## Pb2Bi2Te5 (Cm, #8)
HSE06 results
theoretical minimum direct energy gap: 0.422 eV

## beta-indium monoselenide (P63/mmc, #194), (0001) in-plane biaxial strain of +1%
HSE06@PBE results
theoretical minimum direct energy gap: 0.795 eV
measured: InSe (P63/mmc): band gap = 1.34 eV (as the energy of the lowest free exciton, at 17 K, by optical absorption, on a single crystal)